{"compound": "BaZnTe₂O₇", "space_group": "No. 40", "system": "-2% biaxial strain in the (001) plane", "method": "PBEsol", "lowest zone-center optical phonon frequency (negative if imaginary) [cm-1]": 43.92}
{"compound": "hexagonal Ni₃Sn", "system": "+1.6% biaxial strain in the (10-10) plane, other dimensions held", "method": "WC", "DOS near EF (about ±0.2 eV) [states/eV per atom]": 0.641}
{"compound": "Ba2CuO2F", "space_group": "R-3m", "system": "+2% biaxial strain in the (0001) plane", "method": "PBEsol", "energy difference ΔE with respect to the unstrained lattice [meV atom⁻¹]": 3.757, "mean in-plane stress (negative in compression) [GPa]": 1.386}
{"compound": "CaAgSeCl", "space_group": "No. 166", "system": "+3% biaxial strain in the (0001) plane", "method": "HSE06+D3", "strain component in the direction normal to (0001) [%]": -5.747}
{"compound": "AgAuSn", "space_group": "No. 107", "method": "HSE06", "bulk elastic modulus [GPa]": 85}
{"compound": "Y₄GePTe₂", "space_group": "No. 10", "method": "r2SCAN", "DOS near EF (about ±0.4 eV) [states/eV per atom]": 0.273, "largest normal-mode wavenumber at the simulation cell's Brillouin-zone center [cm-1]": 274.7}
{"compound": "TiIrCu", "space_group": "Cmcm", "method": "PBEsol", "DOS near EF (about ±0.2 eV) [states/eV per atom]": 0.726}
{"compound": "Sn7Se2Te5", "space_group": "C2/m", "system": "+3% shear strain between [100] and [010]", "method": "r2SCAN", "mean distance to the closest neighbouring atom [Å]": 3.043, "min. Se–1NN distance [Å]": 2.971, "distance from Se to its farthest first-shell neighbor [Å]": 3.213}
{"compound": "Mg₃NiSc₄", "space_group": "No. 229", "method": "r2SCAN", "volume [A^3/atom]": 21}
{"compound": "ordered Mg₀.₅Cd₁.₅Pd", "space_group": "No. 191", "method": "MGGAC", "DOS near EF (about ±0.2 eV) [states/eV per atom]": 0.385}
{"compound": "Te2P2S", "space_group": "R-3m", "method": "r2SCAN+D3(BJ)", "me* [m₀]": 0.10}
{"compound": "CaZn₃Al", "space_group": "No. 107", "system": "at 2 GPa", "method": "MACE-MPA-0 (machine-learned potential)", "volume [A^3/atom]": 19}
{"compound": "LiZrRuAs", "space_group": "No. 216", "method": "PBEsol", "me* [m₀]": 0.37}
{"compound": "Ta3NbGa4", "space_group": "Cm", "method": "r2SCAN", "ΔHf [eV per atom]": -0.3}
{"compound": "Ti4GaSiN2", "space_group": "P-6m2", "method": "HSE12", "DOS near EF (about ±0.2 eV) [states/eV per atom]": 0.342}
{"compound": "Zn4S3Se", "space_group": "P-4m2", "system": "at 8 GPa", "method": "HSE06", "theoretical bandgap energy [eV]": 3.3}
{"compound": "dibarium stannate", "space_group": "No. 70", "method": "SCAN+rVV10", "ΔHf [eV per atom]": -2.6}
{"compound": "strontium dioxide", "space_group": "No. 71", "system": "on the lattice of CaO2", "method": "PBEsol+D3(BJ)", "theoretical lowest direct bandgap [eV]": 2.047}
{"compound": "NbRuN₂", "space_group": "No. 26", "method": "PBEsol", "ΔHf [eV per atom]": -0.4}
{"compound": "CdHg₄Se₃Te₂", "space_group": "No. 44", "method": "SOGGA", "ΔHf [eV per atom]": -0.2}
{"compound": "beryllia", "space_group": "No. 136", "system": "-1.2% biaxial strain in the (100) plane", "method": "PBEsol", "lowest zone-center optical phonon frequency (negative if imaginary) [cm-1]": 176.4, "direction-averaged lattice contribution to the thermal conductivity at 300 K [W m-1 K-1]": 233.9, "phonon thermal conductivity perpendicular to the c-axis at 300 K [W m-1 K-1]": 185.7, "c-axis phonon thermal conductivity κph at T = 300 K [W m-1 K-1]": 330.3, "isotopically pure lattice thermal conductivity κ_pure at 300 K, averaged over x, y and z [W m-1 K-1]": 236.2, "experimental value": "unstrained BeO (P63mc): thermal conductivity 370 W/(m K) (300 K); unstrained BeO (bromellite, P63mc): thermal conductivity 370 W/(m K) (in the basal plane); unstrained BeO (wurtzite, P63mc): thermal conductivity 260 W/(m K)"}
{"compound": "Ba2Zn2Sb2O", "space_group": "P63/mmc", "method": "AM05+U", "me* [m₀]": 0.25}
{"compound": "Al₂GeS", "space_group": "No. 122", "method": "LDA", "Debye characteristic temperature from elastic data [K]": 407.3}
{"compound": "Ta₂ZrSi₂C₅", "space_group": "No. 156", "method": "PET-MAD-S 1.6 (machine-learned potential)", "C44 [GPa]": 26.63, "Poisson's ratio (Hill)": 0.348, "isotropic aggregate VP [km s⁻¹]": 6.245, "polycrystalline transverse sound velocity [km s⁻¹]": 3.017, "Debye characteristic temperature from elastic data [K]": 429.1}